{"formula": "uranium monoantimonide", "sg": "Fm-3m, No. 225", "xc": "r²SCAN", "magnetization M [μ_B/atom]": 1.46}
{"formula": "IrNiAg3Pt2", "sg": "Cm, No. 8", "xc": "HSE06", "magnetization M [μ_B/atom]": 0.41}
{"formula": "FePdS2", "sg": "P-6m2, No. 187", "xc": "PBEsol", "remark": "doubtful", "magnetization M [μ_B/atom]": 0.27}
{"formula": "VBO3", "sg": "R-3", "expt.": "VBO3 (R-3c): saturation moment per atom 0.362 μB (single crystal, static magnetisation)", "xc": "TPSS", "remark": "not the ground state", "magnetization M [μ_B/atom]": 0.00}
{"formula": "FeCo3Au3", "sg": "Cm, No. 8", "case": "+3% uniaxial strain along [100], other dimensions held", "xc": "PBEsol", "magnetization M [μ_B/atom]": 1.13}
{"formula": "Fe3CoAl4", "sg": "P4/mmm", "xc": "LDA", "magnetization M [μ_B/atom]": 0.23}
{"formula": "quaternary Heusler CrFeCoGe", "sg": "F-43m", "expt.": "saturation moment per atom 0.7625 μB (polycrystal, 1.8 K, VSM)", "xc": "PBEsol", "magnetization M [μ_B/atom]": 0.75}
{"formula": "Co8NiAg", "sg": "P3m1, No. 156", "case": "+3% biaxial strain in the (11-20) plane", "xc": "LDA", "magnetization M [μ_B/atom]": 1.33}
{"formula": "Mn3CoPtNi", "sg": "P4mm, No. 99", "xc": "LDA", "magnetization M [μ_B/atom]": 2.19}
{"formula": "MnFe3Pd3Ni", "sg": "Pmm2", "case": "+2.4% biaxial strain in the (001) plane", "xc": "mBEEF", "magnetization M [μ_B/atom]": 1.88}
{"formula": "triiron tetrasulfide", "sg": "C2/m, No. 12", "case": "on the lattice of Fe3Se4", "expt.": "unstrained Fe3S4 (Fd-3m): saturation moment per atom 0.4843 μB (powder, 10 K, magnetometry)", "xc": "r2SCAN+rVV10", "magnetization M [μ_B/atom]": 0.93}
{"formula": "Co8InSiAl6", "sg": "Fmmm, No. 69", "xc": "PBEsol", "magnetization M [μ_B/atom]": 0.08}
{"formula": "TiCo4Ge3", "sg": "I4/mmm, No. 139", "case": "at 9 GPa", "xc": "r²SCAN", "magnetization M [μ_B/atom]": 0.48}
{"formula": "Mn2IrO4", "sg": "Cmmm, No. 65", "xc": "PBEsol", "magnetization M [μ_B/atom]": 1.25}
{"formula": "L10 PtCo", "sg": "P4/mmm, No. 123", "expt.": "net moment 1.2 μB/atom", "xc": "OFR2", "remark": "not the ground state", "magnetization M [μ_B/atom]": 0.00}
{"formula": "NiPt", "sg": "P2/m", "expt.": "NiPt (disordered, Fm-3m): saturation moment per atom 0.25 μB (disordered, vibrating sample magnetometer)", "xc": "PBEsol", "magnetization M [μ_B/atom]": 0.49}
{"formula": "Sr3NiN2O", "sg": "P4/mmm", "case": "+0.75% biaxial strain in the (001) plane", "xc": "HSE06", "magnetization M [μ_B/atom]": 0.00}
{"formula": "Fe3Co4Ni5", "sg": "Pmm2", "case": "+1.5% biaxial strain in the (001) plane", "xc": "PBEsol", "magnetization M [μ_B/atom]": 1.44}
{"formula": "chromic chloride", "sg": "Pm-3m, No. 221", "expt.": "CrCl3 (rhombohedral low-temperature phase, R-3): saturation moment per atom 0.75 μB (in a saturating field, 2 K, magnetization)", "xc": "PBEsol+SOC", "remark": "not the ground state", "magnetization M [μ_B/atom]": 0.75}
{"formula": "UPdAs2", "sg": "P4/nmm, No. 129", "xc": "HSE06", "magnetization M [μ_B/atom]": 0.43}
{"formula": "RbFeGaF6", "sg": "P312", "xc": "LDA+U", "magnetization M [μ_B/atom]": 0.44}
{"formula": "Ca2Co3Zn", "sg": "R-3m, No. 166", "case": "on the lattice of Ca2Rh3Zn", "xc": "MS0", "magnetization M [μ_B/atom]": 0.76}
{"formula": "FeNi2Ga", "sg": "P4/mmm, No. 123", "case": "at 5 GPa", "expt.": "FeNi2Ga (orthorhombic martensite) at ambient pressure: saturation moment per atom 0.792 μB (5 K)", "xc": "HSE06", "magnetization M [μ_B/atom]": 0.99}
{"formula": "thallium cobalt trichloride", "sg": "P63/mmc, No. 194", "case": "spins up-up-down-down", "xc": "LDA", "magnetization M [μ_B/atom]": 0.00}
{"formula": "Rb3MnO4", "sg": "I-42m, No. 121", "case": "on the lattice of K3MnO4", "xc": "DD-RSH-CAM", "magnetization M [μ_B/atom]": 0.25}
{"formula": "L12-ordered CoPt3", "case": "spins parallel", "expt.": "Co0.25Pt0.75 (Pm-3m): saturation moment per atom 0.61 μB", "xc": "LDA (VWN)", "magnetization M [μ_B/atom]": 0.69}
{"formula": "Ir4Ni5", "sg": "I4/mmm, No. 139", "xc": "PBEsol", "magnetization M [μ_B/atom]": 0.07}
{"formula": "CrTi5HfN7", "sg": "R3m, No. 160", "xc": "BEEF-vdW", "magnetization M [μ_B/atom]": 0.15}
{"formula": "FePd4Ni4", "sg": "I4/mmm, No. 139", "case": "+3% biaxial strain in the (110) plane", "xc": "AM05", "magnetization M [μ_B/atom]": 0.79}
{"formula": "SmCuO3", "sg": "Pm-3m, No. 221", "xc": "PBEsol", "magnetization M [μ_B/atom]": 0.98}
{"formula": "SnV2Te3Se3", "sg": "P3m1, No. 156", "xc": "rev-vdW-DF2", "magnetization M [μ_B/atom]": 0.25}
{"formula": "FePt2Ni", "sg": "Pmmm, No. 47", "xc": "MS-B86bl", "magnetization M [μ_B/atom]": 1.18}